- RuFe [Cmmm]: DFT-PBE cell parameter a 2.863 angstrom, cell length b 4.376 angstrom, c-axis length 4.234 angstrom, volumetric mass density 9.823 g/cm3, nearest-neighbor distance averaged over all atoms 2.556 angstrom, shortest Ru nearest-neighbor distance 2.556 angstrom
- Ga2BP3 [Imm2], +3% biaxial strain in the (001) plane, other dimensions held: RPBE direction-averaged hole mass mh (harmonic mean) 0.236 m_e
- TaCrSe4 [Cmmm]: DFT-PBEsol density of states within about 0.2 eV of the Fermi energy 0.429 states/eV per atom, degree of spin polarisation around EF 55.40 %, largest on-site spin moment 2.567 Bohr magnetons
- NiSi2 [Fm-3m], -0.75% uniaxial strain along [110]: DFT-PBEsol volume 13.1 Å3/atom; vs lab value: unstrained NiSi2 (Fm-3m): volume = 13.17 Å³/atom (diffraction)
- Ni2TbSb2 [P4/nmm]: DFT-PBE volume 19.5 Å3/atom
- HfSnS2Se2 [P3m1], -2.25% uniaxial strain along [11-20]: GW (G0W0@PBE) computed minimum direct band gap 2.006 eV
- NiPtFe2 [C2/m]: DFT-PBE density of states within about 0.2 eV of the Fermi energy 0.853 states/eV per atom, average vF 3.115 10⁵ m/s, degree of spin polarisation around EF -60.57 %, largest on-site spin moment 2.766 Bohr magnetons
- Zn2PBr [R3m]: PET-MAD-S 1.6+D3(BJ) (machine-learned potential) volume 23.0 Å3/atom
- Gd2MnCoPb2 [P-4m2]: MACE-MPA-0 (machine-learned potential) bulk modulus B 58 GPa
- GaInS3 [R3c]: PET-OMat-S (machine-learned potential) heat of formation -0.49 eV per atom
- TiSi [Cmmm]: DFT-PBE cell parameter a 3.642 angstrom, cell length b 4.223 angstrom, c-axis length 3.802 angstrom, volumetric mass density 4.313 g/cm3, nearest-neighbor distance averaged over all atoms 2.633 angstrom; vs lab value: TiSi (yeite, FeB type, Pnma): density = 4.24 g/cm³ (single crystal, calculated from EBSD cell and empirical formula)
- SiSn [P6_3/mmc]: DFT-PBE density of states within about 0.2 eV of the Fermi energy 0.501 states/eV per atom
- YAgSn [P-62m]: DFT-r2SCAN heat of formation -0.66 eV per atom
- NiWMo2 [Cmm2], -1.6% uniaxial strain along [100]: DFT-r2SCAN density of states within about 0.2 eV of the Fermi energy 0.717 states/eV per atom, average vF 4.843 10⁵ m/s
- GeBi2Se2Te2 [I-4m2], pressurized to 8 GPa: DFT-PBE volume 27.7 Å3/atom
- SnGe [P6_3mc], under uniaxial strain of -2.4% in the [0001] direction: DFT-PBEsol cell parameter a 4.331 angstrom, c-axis length 6.917 angstrom, volumetric mass density 5.655 g/cm3, nearest-neighbor distance averaged over all atoms 2.624 angstrom, minimum first-shell distance around Sn 2.624 angstrom, distance from Sn to its farthest first-shell neighbor 2.636 angstrom
- SnVSe4 [P-3m1]: PBE+D3(BJ) heat of formation -0.45 eV per atom
- Na4SeSO8 [F222], -3.6% uniaxial strain along [100]: PET-OMat-S (machine-learned potential) volume 13.7 Å3/atom
- Pt4Co2Fe [R-3m]: PET-OMat-S (machine-learned potential) elastic stiffness coefficient c44 68.67 GPa
- FeCdBaH6 [F-43m]: SevenNet-0 (machine-learned potential) volume 11.0 Å3/atom
- GaBP2 [P-4m2]: DFT (LDA) volume 15.4 Å3/atom
- t-Te, under uniaxial strain of -1% in the [1-100] direction: MACE-MPA-0+D3(BJ) (machine-learned potential) (remark: doubtful: it relaxed to a cell whose proportions differ from the given one's by over 8%) volume 30.8 Å3/atom; vs lab value: unstrained Te (P3221): volume = 33.77 Å³/atom (diffraction)
- Sn3GeO4 [Cm], pressurized to 2 GPa: B3LYP computed band gap Eg 2.53 eV
- SnHf2SiO8 [I-4m2], biaxially strained by -4.5% in the (110) plane, cell otherwise fixed: DFT-r2SCAN electron effective mass m* 0.62 m_e
- MoTiHf2N4 [R3m], +2.25% isotropic strain within the (11-20) plane: DFT-PBE volume 11.1 Å3/atom
- In2Ni [I4/mcm]: DFT-PBE (remark: doubtful) density of states within about 0.2 eV of the Fermi energy 0.461 states/eV per atom
- Mo2NbVO10 [P4mm], +3.6% shear deformation between [001] and [100]: DFT-r2SCAN net magnetization 0.01 μB per atom
- rock-salt KH: DFT-PBEsol (remark: doubtful; without LO-TO splitting) highest Γ-point phonon frequency 470 cm⁻¹
- Nb6CoCu [Pm-3], +0.8% uniaxial strain along [001]: DFT-PBEsol volume 16.0 Å3/atom
- NbTiCa2Se6 [P-3m1]: PET-OMAD-S (machine-learned potential) softest optical mode frequency at q = 0 (negative if unstable) -83.29 cm⁻¹
- ZnMn2Ni [P4/mmm]: revPBE (remark: without LO-TO splitting) highest Γ-point phonon frequency 293 cm⁻¹
- TiO2 [Pnma], +4.5% biaxial strain in the (010) plane: Buckingham (force field) (remark: doubtful: it relaxed to a cell whose proportions differ from the given one's by over 8%) E(ε) − E(0) 44.49 meV per atom, mean in-plane stress σ∥ (positive = tensile) 8.263 GPa